DFT results

strontium tin oxide (Sr2SnO4) (Cmce), substitutional Ge on the Sn site (Ge(Sn)), 1 out of 4 by DD-RSH-CAM => computed widest gap near the Fermi level 6.230 eV, computed gap between filled and empty levels 6.230 eV [lab value: undoped Sr2SnO4 (Cmce): optical gap 4.6 eV (roughly, at an unstated temperature, by optical absorption)]
CsVI3 (P63/mmc), neutral V interstitial, 30-atom cell by HSE06 (remark: not the ground state) => computed widest gap near the Fermi level 1.779 eV, computed gap between filled and empty levels 1.779 eV, net spin moment of the cell 17 μB
CaAu2GeS2Se2 (C2) by rVV10 => computed widest gap near the Fermi level 0.879 eV, computed gap between filled and empty levels 0.879 eV
chalcopyrite AgAlS2 (I-42d), Sn substituting for S, 5% Sn by HSE06 => computed widest gap near the Fermi level 0.877 eV, computed gap between filled and empty levels 0.830 eV [lab value: undoped AgAlS2 (chalcopyrite, I-42d): band gap 3.13 eV]
tungsten oxide (WO3) (P-421m), substitutional Fe on the W site (Fe(W)), 1 out of 8 by r2SCAN+rVV10 (remark: doubtful: the cell isn't fully relaxed) => computed widest gap near the Fermi level 0.525 eV, computed gap between filled and empty levels 0.000 eV [lab value: WO3 (P21/c): band gap 2.6 eV (n-type)]
rutile GeO2 (P42/mnm), substitutional B on the Ge site (B(Ge)), dopant: B, 6.25% by HSE06 => computed widest gap near the Fermi level 2.161 eV, computed gap between filled and empty levels 1.600 eV, net spin moment of the cell 1 μB, largest spin moment on one atom 0.771 μB [lab value: undoped GeO2 (rutile, P42/mnm): band gap 4.6 eV]
Mo2S3Se (R3m), substitutional P on the Se site (P(Se)) (site 1 of 2), 1 out of 6 by HSE06+D3(BJ) (remark: doubtful: the run may have ended in a false, metastable or unconverged electronic or spin state) => computed widest gap near the Fermi level 0.210 eV, computed gap between filled and empty levels 0.000 eV, net spin moment of the cell 0.000 μB, largest spin moment on one atom 0.081 μB [lab value: Mo2S3Se (alloy, P63/mmc): optical gap 1.79 eV (1 layer, photoluminescence)]
Ca2AgO6I (R3), neutral I self-interstitial (I(i)), supercell size: 30 atoms by HSE06 => computed widest gap near the Fermi level 0.915 eV, computed gap between filled and empty levels 0.000 eV
Rb2Li2ZrTe4 (C2) by DD-RSH-CAM => computed widest gap near the Fermi level 3.164 eV, computed gap between filled and empty levels 3.164 eV
WMoSeTe3 (P-6m2), substitutional vanadium on the W site (next to 6 Te), 1 out of 6 by HSEsol => computed widest gap near the Fermi level 0.378 eV, computed gap between filled and empty levels 0.000 eV
InAl3P3As (R3m), neutral P vacancy (V(P)) (next to 1 Al and 3 In), supercell size: 32 atoms by r2SCAN => computed widest gap near the Fermi level 0.707 eV, computed gap between filled and empty levels 0.000 eV
gallium aluminum phosphide (Ga5AlP6) (P-4m2), substitutional Si on the Ga site (Si(Ga)) (site 3 of 3), 1 out of 20 by HSE06 => computed widest gap near the Fermi level 1.869 eV, computed gap between filled and empty levels 0.000 eV
NaCu2H2Se2O10 (C2/m), neutral O vacancy (site 1 of 4), 34-atom cell by HSE06 (remark: doubtful: a hybrid seldom loses a moment, so this one has probably kept a false state from its start) => computed widest gap near the Fermi level 1.147 eV, computed gap between filled and empty levels 0.536 eV, net spin moment of the cell 0.006 μB, largest spin moment on one atom 0.500 μB
CdZn5S5Se (Cm), neutral Zn vacancy (V(Zn)) (site 2 of 5), supercell size: 36 atoms by MGGAC => computed widest gap near the Fermi level 2.854 eV, computed gap between filled and empty levels 0.000 eV
Ag8Cu8Ti4SeS15 (Cm) by PBEsol => computed widest gap near the Fermi level 1.460 eV, computed gap between filled and empty levels 1.460 eV
magnesium molybdenum nitride (MgMoN2) (P63/mmc) by LDA => computed widest gap near the Fermi level 0.762 eV, computed gap between filled and empty levels 0.762 eV
LaTaO4 (Cmc21), Mo substituting for La, 1 in 4 by HSE06 (remark: doubtful) => computed widest gap near the Fermi level 2.438 eV
magnesium boride (MgB7) (C2/m) by HSE06 => computed widest gap near the Fermi level 2.160 eV, computed gap between filled and empty levels 2.160 eV [lab value: MgB7 (Imma): band gap 1.9 eV (single crystal, UV-vis spectroscopy)]
SnSSe (C2), neutral Sn vacancy (V(Sn)), supercell size: 36 atoms by HSE06 => computed widest gap near the Fermi level 2.117 eV, computed gap between filled and empty levels 2.117 eV [lab value: SnSSe (alloy, P-3m1): band gap 1.59 eV (nanostructure, diffuse reflectance)]
yttrium scandium nitride (Y3Sc4N7) (Immm), neutral N vacancy (V(N)) (site 2 of 4), supercell size: 28 atoms by PBEsol => computed widest gap near the Fermi level 0.309 eV, computed gap between filled and empty levels 0.000 eV
AgZrPO5 (C2/c), substitutional As on the P site (As(P)), 1 out of 4 by AM05 => computed widest gap near the Fermi level 2.780 eV, computed gap between filled and empty levels 2.780 eV
CdSnP2 chalcopyrite by r2SCAN+rVV10 => computed widest gap near the Fermi level 0.814 eV, computed gap between filled and empty levels 0.814 eV [lab value: band gap 1.17 eV (chalcopyrite, direct, lowest interband transition A)]
SrSn2Te3 (C2/m) by HSE06 => computed widest gap near the Fermi level 1.167 eV, computed gap between filled and empty levels 1.167 eV
barium niobium oxide (Ba5Nb4O15) (P-3m1) by r2SCAN => computed widest gap near the Fermi level 3.210 eV, computed gap between filled and empty levels 3.210 eV [lab value: band gap 3.85 eV (layered perovskite)]
K2Cu3Se4O12 (P-1), substitutional Cl on the O site (Cl(O)) (site 5 of 6), 1 out of 24 by r2SCAN => computed widest gap near the Fermi level 1.720 eV, computed gap between filled and empty levels 0.000 eV
Ga3AlAs2Sb2 (Amm2), substitutional Ge on the As site (Ge(As)) (next to 2 Al and 2 Ga), dopant: Ge, 12.5% by HSE06 => computed widest gap near the Fermi level 0.532 eV, computed gap between filled and empty levels 0.000 eV
Ge7S3Se2Te2 (Cm) by GW (G₀W₀@PBEsol) => computed widest gap near the Fermi level 0.244 eV, computed gap between filled and empty levels 0.244 eV
Li2Cu2TeO6 (C2/m), neutral Xe interstitial, 33-atom cell by r2SCAN+D3(BJ)-ATM => computed widest gap near the Fermi level 0.996 eV, computed gap between filled and empty levels 0.996 eV
RuAl2 (Fddd), Mg substituting for Al, 1 in 16 by HSE06 => computed widest gap near the Fermi level 0.417 eV, computed gap between filled and empty levels 0.000 eV [lab value: undoped RuAl2 (Fddd): band gap 0.3 eV (polycrystal, 95% dense, Arrhenius fit of resistivity above 500 K)]
Ba3SiO5 (I4/mcm) by evGW0@PBEsol => computed widest gap near the Fermi level 5.275 eV, computed gap between filled and empty levels 5.275 eV
magnesium zinc oxide (Mg4Zn3O7) (Imm2), substitutional N on the O site (N(O)) (site 4 of 7), dopant: N, 7.14% by GW (G₀W₀@r2SCAN) => computed widest gap near the Fermi level 2.182 eV, computed gap between filled and empty levels 1.502 eV
Cd7HgSe7Te (P3m1) by HISS => computed widest gap near the Fermi level 0.879 eV, computed gap between filled and empty levels 0.879 eV